Computed values

Compound, Symmetry, Case, lab value, Method, Remark, Result
hexagonal KCdSb, "P6_3/mmc, #194", -, -, PET-OMAD-S+D3(BJ) (machine-learned potential), without LO-TO splitting, highest-frequency Γ mode without LO–TO splitting 180 cm⁻¹
BaYB2O6, R-3, -, -, PBEsol, -, average volume per atom 14.1 A^3/atom
tetragonal Y3AgZn2, "P4/mmm, #123", -, -, MACE-MPA-0 (machine-learned potential), -, stiffness matrix element C44 40.85 GPa; Hill-averaged Poisson ratio 0.271; isotropic aggregate VP 4.138 km/s; transverse acoustic velocity vT in polycrystalline form 2.318 km/s; Debye temperature ΘD from the average sound velocity 268.6 K
tetragonal scandium tantalate, "I-4m2, #119", -, -, LDA, -, calculated lowest direct band-gap energy E_dir 2.984 eV
orthorhombic HfMoGe, "Pnma, #62", -, -, HISS, -, electronic density of states near the Fermi level (within about 0.4 eV) 0.292 states/eV per atom
triclinic CuPbAsO4, "P-1, #2", ε_biax = +0.75% in the (001) plane, -, PBEsol, doubtful: a label or description may not fit the structure that was computed, one-third of the trace of the high-frequency dielectric tensor 4.796
4H hexagonal silver, -, uniaxial [11-20] strain of -2.4%, unstrained Ag (P63/mmc): volume 18.04 Å³/atom (diffraction), HSE06, -, average volume per atom 17.6 A^3/atom
Ti5MoAl2C4, P-3m1, -, -, MACE-MPA-0 (machine-learned potential), -, shear modulus (VRH average) 102.9 GPa; Hill-averaged Young's modulus 250.8 GPa; stiffness matrix element C11 340.2 GPa; stiffness matrix element C12 120.7 GPa; stiffness matrix element C13 62.41 GPa; stiffness matrix element C33 215.9 GPa
Sc3ZnAl2, P4/mmm, "+3% biaxial strain in the (110) plane, other dimensions held", -, r²SCAN, without LO-TO splitting, highest-frequency Γ mode without LO–TO splitting 267 cm⁻¹
trigonal TaVMoS6, "P3m1, #156", -, -, LDA, -, net magnetization 0.07 μ_B/atom
monoclinic hafnium silicate, "P2_1/m, #11", -, "HfSiO4 (I41/amd): formation enthalpy -2050 kJ/mol (powder, 298 K, drop solution calorimetry)", LDA, -, formation energy per atom -3.34 eV atom⁻¹
cubic LiCu3, "Pm-3m, #221", -, -, TM, -, average volume per atom 11.3 A^3/atom
trigonal HfSn3SSe7, "P3m1, #156", ε_biax = +2.4% in the (0001) plane, -, LDA, -, E_strained − E_unstrained 10.25 meV per atom; half-trace of the in-plane stress tensor (compression negative) 2.822 GPa
Mg4Cd2TeSe5, P1, -, -, r²SCAN, -, average volume per atom 28.2 A^3/atom
MgScPt, Cmcm, -, -, PBEsol, -, electronic density of states near the Fermi level (within about 0.2 eV) 0.641 states/eV per atom; shear modulus (VRH average) 42.37 GPa; Hill-averaged Young's modulus 112.2 GPa; Hill-averaged Poisson ratio 0.324; isotropic aggregate VP 4.504 km/s; transverse acoustic velocity vT in polycrystalline form 2.300 km/s
tetragonal InGa2Sb3, "I-4m2, #119", -, -, SCAN+rVV10, -, formation energy per atom -0.12 eV atom⁻¹